Simulation summary

Crystal  Space group  System  expt.  Method  Remark  Result
L12 AuCu3  Pm-3m  at 12 GPa  AuCu3 (Pm-3m) at ambient pressure: C11 = 190.7 GPa (single crystal); AuCu3 (fcc, Fm-3m) at ambient pressure: Young's modulus = 114.74 GPa (polycrystal); AuCu3 (fcc, Pm-3m) at ambient pressure: C12 = 138.3 GPa (single crystal, ordered), C44 = 66.3 GPa (single crystal, ordered)  PBEsol  -  mean density of states in a window of roughly ±0.2 eV centred on EF 0.262 states/eV per atom; GH 72.79 GPa; Young's modulus E in the Hill approximation 197.9 GPa; elastic stiffness coefficient c11 289.5 GPa; elastic stiffness coefficient c12 207.9 GPa; elastic stiffness coefficient c44 107.2 GPa
tetragonal PtS  P42/mmc, #131  at p = 12 GPa  PtS (P42/mmc) at ambient pressure: volume = 18.36 Å³/atom (diffraction)  PBEsol  -  cell volume per atom 17.0 Å^3/atom
trigonal ordered Mo0.5W0.5C  P-3m1, #164  -  -  LDA  -  mean density of states in a window of roughly ±0.2 eV centred on EF 0.326 states/eV per atom
tetragonal Ni2C  I4/mcm, #140  -  -  PBEsol  doubtful  mean density of states in a window of roughly ±0.2 eV centred on EF 0.386 states/eV per atom; bulk resistivity × MFP, c direction 42.15 10⁻¹⁶ Ω m²
hexagonal IrAl3  P63/mmc, #194  -1.5% equibiaxial strain in (0001)  -  r2SCAN  -  strain component in the direction normal to (0001) 0.434 %
delafossite CuRhO2  R-3m, #166  -  optical gap = 1.9 eV (roughly, at an unstated temperature, by diffuse reflectance, on a powder)  PBEsol  -  calculated band gap 0.65 eV
tetragonal TiMo2Al  P4/mmm, #123  -  -  LDA (VWN)  -  mean density of states in a window of roughly ±0.2 eV centred on EF 0.707 states/eV per atom; mean magnitude of the group velocity on the Fermi surface 3.883 10⁵ m/s
rock-salt NaF  Fm-3m  -  band gap = 11.6 eV (NaCl structure)  HSE06@PBE  -  calculated band gap 8.54 eV
2H-SiC  -  input structure: wurtzite (B4)  SiC (3C, F-43m): smallest direct gap = 6.0 eV (298 K)  PBEsol  -  calculated Eg (direct) 3.848 eV
tetragonal LaAgAl2  P4/nmm, #129  -  -  PBEsol  without LO-TO splitting  highest phonon wavenumber at q = 0 (without LO–TO splitting) 243 cm-1
cubic Ni3Si  Pm-3m, #221  -1.6% [111] uniaxial strain  -  PBE  -  cell volume per atom 10.7 Å^3/atom
half-Heusler MgNiBi  -  -  -  LDA  -  mean density of states in a window of roughly ±0.2 eV centred on EF 0.462 states/eV per atom; mean magnitude of the group velocity on the Fermi surface 7.033 10⁵ m/s
rock-salt SrS  Fm-3m  -  smallest direct gap = 4.83 eV (NaCl type, single crystal, 2 K, direct gap at X point)  PBE0@PBE  -  calculated Eg (direct) 4.708 eV
W  -  -1% equibiaxial strain in (001)  W (Im-3m): product of resistivity and mean free path = 10.1 10⁻¹⁶ Ω m² (film, by Fuchs' model, Fuchs-Sondheimer fit of resistivity against thickness); unstrained W (Im-3m): plasma energy = 7 eV (infrared surface-wave interferometry)  PBE  -  intraband plasma frequency ωp (E ∥ c) 7.753 eV; orientation-averaged ρλ product 7.999 10⁻¹⁶ Ω m²; ab-plane ρ × λ 7.910 10⁻¹⁶ Ω m²; bulk resistivity × MFP, c direction 8.185 10⁻¹⁶ Ω m²
hexagonal HfMoN2  P-6m2, #187  -  -  PET-OMAD-S (machine-learned potential)  -  elastic stiffness coefficient c44 131.5 GPa; ν (Hill average) 0.308; polycrystalline longitudinal elastic wave velocity vl 6.153 km/s; isotropic aggregate VS 3.239 km/s; θD from elastic constants 492.0 K
TaNbC2  P-6m2  -  -  r2SCAN  -  θD from elastic constants 490.0 K
AlN  -  at p = 15 GPa  AlN (hexagonal, P63mc) at ambient pressure: band gap = 6.3 eV  GW (G₀W₀@PBE)  -  calculated Eg (direct) 6.279 eV
NaCl  -  -  -  r2SCAN  -  CBM effective mass 0.40 m₀
cubic LaZn  Pm-3m, #221  -1.5% equibiaxial strain in (110)  -  PBEsol  without LO-TO splitting  highest phonon wavenumber at q = 0 (without LO–TO splitting) 134 cm-1
antifluorite Na2Te  -  +1.6% [110] uniaxial strain  -  rev-vdW-DF2  -  calculated Eg (direct) 1.980 eV
orthorhombic TaW3  Cmmm, #65  -  -  PBEsol  without LO-TO splitting  highest phonon wavenumber at q = 0 (without LO–TO splitting) 212 cm-1
2H-ZnS  -  -  volume = 19.81 Å³/atom (diffraction)  PBE  -  cell volume per atom 20.2 Å^3/atom
PbS  P42/mmc  -  PbS (Fm-3m): formation enthalpy = -100.4 kJ/mol (298 K)  PBE  doubtful: it includes the strain energy of another functional's geometry  formation energy -0.16 eV/atom
gamma''-NbNi3  I4/mmm, #139  -  -  PET-OMAD-S (machine-learned potential)  without LO-TO splitting  highest phonon wavenumber at q = 0 (without LO–TO splitting) 240 cm-1
bcc Li  -  -2.25% equibiaxial strain in (111)  unstrained Li (Im-3m): resistivity = 8.55 μΩ cm (273 K, conductivity)  r2SCAN  -  bulk resistivity at room temperature 10.3 μΩ-cm
rhombohedral AlBNAs  R3m, #160  -  -  PET-OMAD-S (machine-learned potential)  -  bulk modulus 147 GPa
ScAg2Al  Fm-3m  on the lattice of LiAg2Al  -  LAK  -  mean density of states in a window of roughly ±0.2 eV centred on EF 0.334 states/eV per atom; mean magnitude of the group velocity on the Fermi surface 6.209 10⁵ m/s
rock-salt CsF  Fm-3m  -3% biaxial strain in the (001) plane  unstrained CsF (Fm-3m): band gap = 10.0 eV  HSE06@PBE  -  calculated band gap 7.47 eV
Nb  -  -  bulk modulus = 170.2 GPa (300 K)  PBE  -  bulk modulus 170 GPa
CaZn2P2  P-3m1  -  -  RPBE+D3  -  CBM effective mass 0.34 m₀
tetragonal Al3PSb2  I-4m2, #119  [001]–[100] shear strain: +3.38%  -  PET-MAD-S 1.6+D3(BJ) (machine-learned potential)  -  directionally averaged lattice thermal conductivity κL at 300 K 27.78 W/(m·K); κL (⊥ c, 300 K) 30.86 W/(m·K); average κL at 300 K (isotopically pure) 28.29 W/(m·K)
C15 LaPt2  Fd-3m, #227  -  a = 7.774 Å (diffraction)  PBEsol  -  density 15.12 g/cm³; average nearest-neighbor distance 2.897 Å; cell length a 7.747 Å; mean distance between the lanthanum site and the 16 closest atoms 3.248 Å